Calculated properties

When MnFe₂CoAl₄ (P4/mmm) is calculated with r²SCAN, the shear elastic modulus is 83 GPa and the modulus of elasticity is 205 GPa.

We ran r²SCAN on YAl₇N₈ (Cm) and found that its ρ is 3.59 g/cm³, its E_hull (compound itself excluded from the hull) is 152 meV atom⁻¹ and its cohesive energy (E_coh) is 5.74 eV atom⁻¹.

We ran r2SCAN+rVV10 on ordered Sn₀.₈Si₀.₂Te (R3m) and found that its net magnetization is 0.00 μB per atom.

We ran HSE on Hf₂OS₃ (P2₁/m) (carriers: electrons) (remark: or more) and found that its me* (HSE06, heaviest direction) is 50 mₑ.

When CuAu₃Ga₂Al₂Te₈ (P-4) is calculated with r²SCAN, the ρ is 6.61 g/cm³, the E_hull (compound itself excluded from the hull) is 31 meV atom⁻¹ and the cohesive energy (E_coh) is 3.14 eV atom⁻¹.

When KSr₂P (R-3m) is calculated with r²SCAN, the volume is 50.2 Å3/atom.

When ScAgCd (I4mm) is calculated with r2SCAN+rVV10, the ΔHf is -0.23 eV atom⁻¹.

We ran r²SCAN on LaBiBr6 (P-6) and found that its ΔHf is -1.52 eV atom⁻¹.

When Nb₃V₅O₂₀ (P4/n) is calculated with r2SCAN+U, the shear elastic modulus is 41 GPa and the modulus of elasticity is 92 GPa.

We ran perturbation theory (r2SCAN) on Cs₂ZnO₂ (Ibam) (temperature: 900, bands: hse06, carriers: electrons, doping: 19) and found that its ε∞ (AMSET input) is 3.5.

When ordered Sr₀.₅Ca₀.₅O₂ (C2) is calculated with TASK, the computed TASK lowest direct band gap minus fundamental band gap is 0.48 eV.

We ran r²SCAN on HoSc₂Fe₉ (R-3m) (remark: 4f moments left out) and found that its largest local moment is 2.64 Bohr magnetons, its saturation magnetic polarisation Js is 1.26 T, its absolute value of the spin polarization at EF is 41 % and its energy by which FM order is favored over the best competing order is 96 meV per magnetic atom.

When orthorhombic LaGaO3 (Pnma) is calculated with an optimally tuned hybrid with spin-orbit coupling, the computed Eg is 6.00 eV. When it is measured, the band gap is 4.4 eV (orthorhombic perovskite).

When the (101) Pd₂CuSn surface (P4/mmm) is calculated with r²SCAN, the E_surf is 1.24 J/m².

When Ca₂GeO₄ (Pbca) is calculated with r²SCAN, the net magnetization is 0.00 μB per atom.

When chalcopyrite-type BeSiP₂ (temperature: 300) is calculated with r²SCAN, the largest eigenvalue of κ_lat (r2SCAN, phonon BTE, T = 300 K) is 131.80 W/mK, the r2SCAN-BTE orientationally averaged lattice thermal conductivity at room temperature in the isotopically pure limit is 128.84 W/mK, the relative weight of four-phonon processes in the scattering of heat-conducting phonons at room temperature (r2SCAN Boltzmann transport) is 5.1 %, the phonon MFP at 50% of cumulative κL at room temperature from the Boltzmann transport equation with r2SCAN is 641.4 nm, the aa component of the lattice thermal conductivity tensor at room temperature (BTE with r2SCAN force constants) is 123.91 W/mK and the κL along b at room temperature (r2SCAN, phonon BTE) is 123.91 W/mK.

We ran r²SCAN on AgGeAsSe3 (Cc) and found that its net magnetization is 0.00 μB per atom.

We ran HSE on Tl2Sr2O5 (Cmc21) and found that its computed lowest direct bandgap is 2.57 eV.

We ran G0W0 from r2SCAN on ZrO(O₂) (P2₁/m) and found that its computed G0W0 band gap to which the spectrum is shifted is 6.10 eV and its computed Eg (G0W0) is 6.10 eV.

When Zr₃Nb₂Os₃ (P6₃/mcm) is calculated with GGA-PBEsol, the bulk modulus B0 is 199 GPa.

We ran r2SCAN+rVV10 on the (110) Sc₂SbTe surface (P4/mmm) and found that its work function Φ is 3.59 eV.

When monoclinic Ga₂S₃ is calculated with an optimally tuned hybrid with spin-orbit coupling, the computed Eg is 3.51 eV. As measured, it has a band gap of 3.05 eV (monoclinic, single crystal, 300 K, thermoreflectance).

When Y2ZrN3 (C2/m) is calculated with r²SCAN, the ρ is 6.33 g/cm³, the E_hull (compound itself excluded from the hull) is 3 meV atom⁻¹, the cohesive energy (E_coh) is 6.69 eV atom⁻¹ and the total DOS at the Fermi energy is 0.18 per eV per atom.

We ran r2SCAN+rVV10 on the (101) XeF₂ surface (I4/mmm) and found that its E_surf is 0.17 J/m².